Formula & Space group & System & Theory & Remark & Result & expt. \\
\hline
HfMo$_{2}$N$_{3}$ & #187 & - & PBE & - & volume 10.8 Å³ per atom & - \\
VSnS$_{4}$ & #164 & - & vdW-DF & doubtful & density of states within about 0.2 eV of the Fermi level 0.452 states/eV per atom; spin polarisation near the Fermi level 95.48 % & - \\
ZrSeTe & - & sheet & r2SCAN+D3(BJ)-ATM & doubtful: differences from other cells or methods may come from unequal k-meshes, smearings or other settings & mean in-plane Young's modulus of the sheet 55.60 N/m & - \\
TiWAl$_{2}$Co$_{2}$ & #44 & - & PBE & - & density of states within about 0.4 eV of the Fermi level 1.169 states/eV per atom & - \\
Li7VO6 & R3 & - & PET-OMat-S (machine-learned potential) & - & shear modulus (Hill average) 54.60 GPa; Young's modulus (Hill average) 137.2 GPa; elastic constant C11 160.4 GPa; elastic constant C12 63.77 GPa; elastic constant C13 58.91 GPa; elastic constant C33 162.2 GPa & - \\
La$_{4}$FeCo$_{3}$Si$_{4}$ & #121 & - & SevenNet-l3i5 (machine-learned potential) & - & volume 20.5 Å³ per atom & - \\
FeTe & #194 & - & PBEsol & - & magnetic moment 0.72 μB per atom & - \\
CdMnTi$_{2}$O$_{6}$ & #146 & [11$\bar{2}$0]–[0001] shear strain: +3.6% & LDA+U & - & largest spin moment on one atom 4.590 μB & - \\
La$_{4}$PdNiO$_{8}$ & #12 & pressure: 3 GPa & r2SCAN+rVV10 & not the ground state & density of states within about 0.4 eV of the Fermi level 0.056 states/eV per atom; spin polarisation near the Fermi level 18.93 %; largest spin moment on one atom 1.522 μB & - \\
wurtzite CdS & P63mc & +1% biaxial strain in the (0001) plane & Stillinger-Weber (force field) & without LO-TO splitting & highest zone-center phonon 378 cm⁻¹ & CdS (F-43m): highest zone-centre phonon 246 cm⁻¹ (film, 4.1 nm, 100 K, in situ resonant Raman) \\
ordered Sn$_{0.5}$Si$_{0.5}$O$_{2}$ & #216 & - & PBEsol & - & electron effective mass 0.48 electron masses & - \\
Ca$_{2}$Sc$_{2}$CAs$_{2}$ & #187 & uniaxial strain ε = +3.6% along [0001] & PBE & - & lowest optical phonon at the zone centre (negative if imaginary) 72.96 cm⁻¹ & - \\
L10 NiCu & - & - & rSCAN & - & volume 10.9 Å³ per atom & - \\
ordered Cs$_{0.5}$K$_{0.25}$Li$_{0.25}$Cl & #99 & - & PBEsol & - & electron effective mass 0.52 electron masses & - \\
Ta$_{2}$O$_{5}$ & #65 & -3.6% biaxial strain in (001), no Poisson relaxation & PBEsol & - & theoretical band gap 2.17 eV & unstrained Ta2O5 (phase not stated): band gap 3.9 eV \\
cubic BaZrO3 & Pm-3m & at 3 GPa & LDA & - & static dielectric constant 54.7 & BaZrO3 (cubic perovskite, Pm-3m) at ambient pressure: static permittivity 43 \\
PbZnS$_{2}$ & #187 & pressure: 1 GPa & rev-vdW-DF2 & - & lattice constant a 3.863 Å; lattice constant c 16.59 Å; density 5.213 g/cm³; mean distance to the nearest neighbour 2.458 Å; shortest distance from Zn to its first shell of neighbours 2.235 Å; longest distance from Zn to its first shell of neighbours 2.235 Å & - \\
MoVSn$_{2}$Se$_{8}$ & #6 & +1.6% biaxial strain parallel to (001) & LDA & - & density of states within about 0.4 eV of the Fermi level 0.445 states/eV per atom & - \\
Ga$_{2}$AlN$_{3}$ & #71 & uniaxial [001] strain of +1%, laterally clamped & CHGNet 0.3.0 (machine-learned potential) & - & energy relative to the unstrained cell 0.842 meV/atom; uniaxial stress, positive in tension 3.077 GPa & - \\
MoReS$_{3}$Se & #6 & +1% biaxial strain parallel to (001) & PBE+D3(BJ) & - & lattice constant a 5.542 Å; lattice constant b 3.167 Å; lattice constant c 12.23 Å; density 7.079 g/cm³; mean distance to the nearest neighbour 2.410 Å; shortest distance from S to its first shell of neighbours 2.367 Å & - \\
Ca$_{3}$PbF$_{8}$ & #65 & - & GLLB-SC & - & theoretical band gap 8.16 eV & - \\
NiPd & #221 & pressure: 1.5 GPa & PBE & - & magnetic moment 0.51 μB per atom & - \\
LiBiTi2O6 & Pmm2 & -1.2% uniaxial strain along [100] & PBE & - & lattice constant a 3.675 Å; lattice constant b 7.619 Å; lattice constant c 4.915 Å; density 4.919 g/cm³; mean distance to the nearest neighbour 1.917 Å; shortest distance from Li to its first shell of neighbours 1.975 Å & - \\
ordered W$_{0.5}$Mo$_{0.5}$S$_{1.75}$Se$_{0.25}$ & #8 & +1.2% biaxial strain parallel to (100) & PBE+D3(BJ) & - & hole mass (harmonic mean over directions) 0.654 m_e; energy relative to the unstrained cell 4.377 meV/atom; mean in-plane stress, positive in tension 3.245 GPa & - \\